Computed values

With PBEsol, we obtain for monoclinic Pb₆S₂Se₃Te (C2/m) an E_form of -0.50 eV/atom.
Calculations on tetragonal intermetallic MoIr (P4/mmm) with r²SCAN yield a volume per atom of 14.7 Å³ per atom. Measurements on MoIr (Pmma) find a volume of 14.64 Å³/atom (diffraction).
Calculations on cubic NaLi₃TiS₄ (sodium lithium titanium sulfide) (P4̄3m) with HSE06 yield a calculated direct gap E_g,dir of 3.976 eV.
With r²SCAN, we obtain for trigonal Ga₂Al₄P₅As (P3m1) an E_form of -0.65 eV/atom.
Calculations on rhombohedral Y₂SH₄ (R3̄m) with HSE06 yield a calculated direct gap E_g,dir of 2.125 eV.
With TASK, we obtain for rhombohedral BeZnTe₂ (beryllium zinc telluride) (R3m) (-1.2% equibiaxial strain in (0001)) a calculated electronic band gap of 2.73 eV.
With WC, we obtain for Y2AgGa (Amm2) a density of states within about 0.2 eV of the Fermi energy of 0.884 states/eV per atom and an average band velocity magnitude at E_F of 2.798 10⁵ m/s.
Calculations on Y2ZnSi (Amm2) with PBEsol yield a density of states within about 0.2 eV of the Fermi energy of 0.966 states/eV per atom, an average band velocity magnitude at E_F of 2.297 10⁵ m/s, a Voigt–Reuss–Hill shear modulus of 50.60 GPa, a Young's modulus (Voigt–Reuss–Hill average) of 124.9 GPa, a free-carrier plasma energy averaged over all directions of 2.797 eV and a ρ_0λ averaged over transport directions of 16.53 10⁻¹⁶ Ω m².
Calculations on Zn4S3Te (I-42m) with r²SCAN yield an effective mass of electrons of 0.18 mₑ.
Calculations on trigonal intermetallic HfMn₂Pt₉ (P3̄m1) with LDA yield a magnetic moment per atom of 0.70 μB/atom.
With PBEsol, we obtain for hexagonal Ag₄Pt₂GaSi (silver platinum gallium silicide) (P6̄m2) a volume per atom of 16.7 Å³ per atom.
Calculations on rhombohedral CsKIn₂Cl₆ (cesium potassium indium chloride) (R3) with MACE-MPA-0 (machine-learned potential) yield a K_0 of 16 GPa.
With r²SCAN+SOC, we obtain for K2Li4LaAcAs4 (C2/m) (remark: doubtful: it includes the strain energy of another functional's geometry) a mixing energy relative to KLi₂AcAs₂ and KLi₂LaAs₂ in the P3̄m1 structure of 2.997 meV/atom.
Calculations on trigonal ZrPtSe₂Te₂ (P3m1) with rVV10 yield a volume per atom of 26.6 Å³ per atom.
With HISS, we obtain for tetragonal NaBVO₄ (I4̄) a K_0 of 80 GPa.
With vdW-DF, we obtain for cubic intermetallic RuPtGaAl (F4̄3m) (remark: without LO-TO splitting) a highest phonon wavenumber at q = 0 (without LO–TO splitting) of 266 cm^-1.
Calculations on scheelite-type SrMoO4 (I41/a) (+4.5% biaxial strain in the (100) plane) with PBEsol yield a strain-induced change in total energy of 17.38 meV/atom and an avg. in-plane stress (+ = tension) of 4.089 GPa.
With PBEsol, we obtain for orthorhombic IrGe₂ (iridium germanide) (Pnnm) a θ_D^el of 332.2 K.
Calculations on tetragonal Y₃InSc₄Te₄ (yttrium indium scandium telluride) (I4mm) with r²SCAN yield a volume per atom of 25.7 Å³ per atom.
With rVV10, we obtain for monoclinic Sb (C2/m) a highest Γ-point phonon frequency of the simulation cell of 147.9 cm^-1.
Calculations on orthorhombic Ti₂BiAs₃ (titanium bismuth arsenide) (Fmm2) with BEEF-vdW yield a volume per atom of 19.2 Å³ per atom.
With PBEsol, we obtain for Ag2HgGeS4 (I-42m) a frequency of the lowest Γ-point optical mode (negative values denote imaginary frequencies) of 25.27 cm^-1.
With GFN1-xTB (tight binding), we obtain for AgCu7 (Fm-3m) a frequency of the lowest Γ-point optical mode (negative values denote imaginary frequencies) of 66.47 cm^-1.
With HSE06, we obtain for orthorhombic CsRbGeBrCl₃ (Imm2) (remark: doubtful: the cell and its end members may not have kept one structure) a mixing energy relative to CsRbGeBr₄ and CsRbGeCl₄ in the I4mm structure of 12.13 meV/atom.